Simulation summary

crystal	symmetry	case	theory	remark	result	measured
LiLa2AuO2Te2	P-4m2	+1.5% biaxial strain in the (001) plane, other dimensions held	hybrid DFT (HSE06)	-	calculated lowest direct bandgap 2.139 eV; E_strained − E_unstrained 4.683 meV atom⁻¹; average in-plane normal stress (+ tensile, − compressive) 2.408 GPa	-
iron trialuminide	P4_2/mnm	in the FeIn3 lattice	DFT (r2SCAN)	-	calculated bandgap energy 0.6 eV	-
Sn2SiGe5	Cm	-	hybrid DFT (HSE06)	-	E_form 0.1 eV atom⁻¹	-
orthorhombic caesium lead bromide	-	uniaxial [100] strain of +2.4%	DFT (LDA)	-	cell volume per atom 34 A^3/atom	unstrained CsPbBr3 (Pnma): volume 39.83 Å³/atom (diffraction)
Pd2CuSn4	R-3m	under biaxial strain of +0.8% in the (10-10) plane	hybrid DFT (HSE06)	-	calculated bandgap energy 0.0 eV	-
Tl2H2I3Br	Fmm2	-	DFT (PBEsol)	-	m_e* 0.24 m_e	-
In2Ga5Sb7	R3m	-	MACE-MPA-0+D3(BJ) (machine-learned potential)	-	E_form -0.1 eV atom⁻¹	-
InGa2BSb4	Pm	-	DFT (r2SCAN)	-	theoretical density 5.677 g/cm³; mean nearest-neighbour (NN) spacing 2.507 Å; unit cell dimension a 7.407 Å; lattice constant b 4.238 Å; unit-cell parameter c 7.466 Å; interaxial angle β in the conventional cell 110.2 deg	-
thallium(I) orthovanadate	Imm2	-	DFT (PBEsol)	-	calculated lowest direct bandgap 2.446 eV	-
In2GaAl3As6	P-4m2	-	hybrid DFT (HSE06)	-	calculated lowest direct bandgap 1.611 eV	-
VZn2Al	C2/m	-	AM05	-	density of states within about 0.4 eV of the Fermi energy 0.423 states/eV per atom	-
Mg3ZnCd	Imm2	-	rMS-RPBEl	-	density of states within about 0.2 eV of the Fermi energy 0.314 states/eV per atom	-
Rh5Cd	P4/mmm	+2.4% uniaxial strain along [110]	HSEsol	-	density of states within about 0.2 eV of the Fermi energy 0.869 states/eV per atom; E_strained − E_unstrained 6.401 meV atom⁻¹; longitudinal stress in uniaxial tension (+) or compression (−) 6.247 GPa	-
ScTi2Ga4	I4/mmm	-	hybrid DFT (HSE06)	doubtful: it includes the strain energy of another functional's geometry	E_form -0.6 eV atom⁻¹	-
Li2TaNb5O16	P1	-	DFT (PBEsol)	-	E_form -2.7 eV atom⁻¹	-
K3VSe4	I-43m	on the lattice of Tl3VSe4	DD-r2SCANH	-	calculated lowest direct bandgap 2.668 eV	-
TiTa3	P4/mmm	-	MACE-MPA-0 (machine-learned potential)	-	E_form 0.1 eV atom⁻¹	-
Y3PtGa3Si2	P-62m	-	DFT (r2SCAN)	-	theoretical density 6.963 g/cm³; mean nearest-neighbour (NN) spacing 2.742 Å; unit cell dimension a 6.899 Å; unit-cell parameter c 4.207 Å; avg. NN distance at the Pt site (9 neighbors) 2.742 Å	-
CsCl-type YZn	-	-	DFT (LDA)	-	B_0 73 GPa	bulk modulus 62 GPa
Al4TeSeS2	R3m	at 1 GPa	HSE06+D3(BJ)	-	cell volume per atom 23 A^3/atom	-
SrCa3S4	P4/mmm	-	DFT (r2SCAN)	-	cell volume per atom 24 A^3/atom	-
ZnIn4N4S	R3m	-	PET-OMat-S (machine-learned potential)	-	single-crystal elastic constant C44 29.48 GPa; Hill-averaged Poisson ratio 0.323; longitudinal wave velocity of the polycrystalline aggregate 5.216 km s⁻¹; polycrystalline transverse sound velocity 2.665 km s⁻¹; Debye temperature Θ_D from the average sound velocity 346.9 K	-
cadmium germanium diphosphide	P-4m2	-	hybrid DFT (HSE06)	-	calculated bandgap energy 0.5 eV	CdGeP2 (chalcopyrite, I-42d): band gap 1.8 eV (298 K)
Lu4Ti2MgZnN2	I4/mmm	in the Sc4Ti2MgZnN2 lattice	hybrid DFT (HSE06)	-	density of states within about 0.2 eV of the Fermi energy 0.359 states/eV per atom	-
AgSn2	Fm-3m	(111) biaxial strain, ε_∥ = +1.6%, ε_⊥ = 0	PET-OMAD-S (machine-learned potential)	-	E_strained − E_unstrained 4.445 meV atom⁻¹; average in-plane normal stress (+ tensile, − compressive) 1.936 GPa	-
Cd5Hg2S6Se	Imm2	uniaxial [100] strain of -1%	DFT (PBEsol)	-	cell volume per atom 25 A^3/atom	-
FeNi2MgN	P4/mmm	-	DFT (PBEsol)	without LO-TO splitting	highest optical phonon frequency at Γ 656 1/cm	-
Mg3VO4	P2/c	-	DFT (PBEsol)	-	E_form -2.5 eV atom⁻¹	-
CaSc2Se4	I422	-	HLE17	-	hole effective mass (harmonic mean over directions) 1.105 m_e	-
Ga2AlSbAs2	Cm	-	SOGGA11	-	cell volume per atom 25 A^3/atom	-
CsRb2Cl3	P-3m1	-	DFT (PBEsol)	-	static dielectric constant ε_0 6	-
SrNiAuGa	R3m	-	hybrid DFT (HSE06)	-	softest optical mode frequency at q = 0 (negative if unstable) 71.87 1/cm	-